{"compound": "Mo1 Rh8 Ta1", "space_group": "Cmmm, no. 65", "method": "r²SCAN", "average DOS within approximately ±0.2 eV of the Fermi level [states/eV per atom]": 1.033}
{"compound": "Mo1 S3 Se1 Ti1", "space_group": "R3m, no. 160", "method": "GFN1-xTB (tight binding)", "remark": "doubtful: it relaxed to a cell whose proportions differ from the given one's by over 8%", "bulk modulus [GPa]": 54}
{"compound": "Al1 Ni4 Si3 Y2", "space_group": "P-4m2, no. 115", "system": "+1.6% (001) biaxial strain", "method": "BEEF-vdW", "remark": "doubtful", "average DOS within approximately ±0.2 eV of the Fermi level [states/eV per atom]": 0.535}
{"compound": "Al2 As5 B2 Ga1", "space_group": "R3m, no. 160", "method": "r²SCAN", "conduction-band effective mass [mₑ]": 0.23}
{"compound": "Y2Co2CIn2", "space_group": "C2/m", "system": "at 5 GPa", "method": "GGA-PBEsol", "average DOS within approximately ±0.2 eV of the Fermi level [states/eV per atom]": 0.654}
{"compound": "Ag2GeS3", "space_group": "Cmc21", "method": "HSE", "theoretical bandgap energy [eV]": 1.69, "measured": "band gap = 2.04 eV (powder, UV-vis diffuse reflectance)"}
{"compound": "Cl1 H1 Mg1", "space_group": "P6_3/mmc, no. 194", "method": "r²SCAN", "cell length a [Å]": 4.374, "c lattice constant [Å]": 7.087, "ρ [g/cm^3]": 1.718, "average nearest-neighbor distance [Å]": 2.023, "minimum first-shell distance around H [Å]": 1.772, "longest center-to-vertex distance in the H coordination polyhedron [Å]": 1.772}
{"compound": "Ir2 Pd1 Zr1", "space_group": "P4/mmm, no. 123", "method": "LAK", "cell volume per atom [Å³ per atom]": 16.2}
{"compound": "Bi1 Li1 O1 Se1", "space_group": "P4/nmm, no. 129", "method": "SevenNet-l3i5 (machine-learned potential)", "GH [GPa]": 24.36, "Hill-averaged Young's modulus [GPa]": 65.54, "stiffness matrix element C11 [GPa]": 133.7, "stiffness matrix element C12 [GPa]": 64.61, "stiffness matrix element C13 [GPa]": 47.34, "stiffness matrix element C33 [GPa]": 79.22}
{"compound": "Se1 Te1 Zr2", "space_group": "Pmc2_1, no. 26", "method": "PET-OMat-S (machine-learned potential)", "cell volume per atom [Å³ per atom]": 22.9}
{"compound": "Al3 Au2 Hf1 Pt1 Zr2", "space_group": "Amm2, no. 38", "system": "-1.5% (001) biaxial strain", "method": "DFT-LDA", "average DOS within approximately ±0.2 eV of the Fermi level [states/eV per atom]": 0.377}
{"compound": "C2H4N2S2", "space_group": "P2_1/c, no. 14", "system": "1 GPa", "method": "vdW-DF2", "cell volume per atom [Å³ per atom]": 12.3}
{"compound": "Ag2 Al3 Sr1", "space_group": "P6/mmm, no. 191", "method": "TPSS", "average DOS within approximately ±0.2 eV of the Fermi level [states/eV per atom]": 0.271}
{"compound": "Fe8 Pd1 Pt3", "space_group": "P2/m, no. 10", "method": "PET-OMat-S (machine-learned potential)", "enthalpy of formation [eV/atom]": -0.10}
{"compound": "Bi1 O6 Pb2 Sc1", "space_group": "Fm-3m, no. 225", "method": "GGA-PBEsol", "remark": "without LO-TO splitting", "ω_max(Γ) [cm^-1]": 753}
{"compound": "Ga6TeSSe", "space_group": "Cm", "method": "PET-OMat-S (machine-learned potential)", "GH [GPa]": 18.79, "Hill-averaged Young's modulus [GPa]": 45.50, "polycrystalline Poisson's ratio ν (Hill average)": 0.210, "polycrystalline P-wave velocity [km s⁻¹]": 3.148, "S-wave velocity of the polycrystalline material [km s⁻¹]": 1.907, "ΘD (elastic) [K]": 219.2}
{"compound": "As3 Co1 La2 Rh4", "space_group": "P-4m2, no. 115", "method": "GGA-PBEsol", "cell volume per atom [Å³ per atom]": 17.7}
{"compound": "C2 Co1 Li1 O6", "space_group": "R-3, no. 148", "method": "RPA@r2SCAN", "enthalpy of formation [eV/atom]": -1.51}
{"compound": "La2CuO4", "space_group": "Cmce", "system": "+3% uniaxial strain along [010]", "method": "PBEsol+DMFT", "largest lasting magnetic moment of any d shell in the paramagnetic regime [μ_B]": 0.770, "max. instantaneous d moment [μ_B]": 0.912}
{"compound": "SrSi4O9", "space_group": "P-6c2", "system": "on the lattice of BaSi4O9", "method": "HSE", "theoretical smallest direct gap [eV]": 6.263}
{"compound": "Na2 Nb1 O4 Tl1", "space_group": "I-42m, no. 121", "method": "DFT-LDA", "stiffness matrix element C44 [GPa]": -3.99}
{"compound": "Mg2TiO4 (magnesium orthotitanate)", "space_group": "P4_122, no. 91", "method": "rSCAN", "theoretical bandgap energy [eV]": 3.98}
{"compound": "Lu2RhCuGe4", "space_group": "Amm2", "method": "GGA-PBEsol", "average DOS within approximately ±0.2 eV of the Fermi level [states/eV per atom]": 0.294}
{"compound": "Se2 Te6 Ti1 Zr3", "space_group": "P2/m, no. 10", "method": "rev-vdW-DF2", "cell volume per atom [Å³ per atom]": 28.0}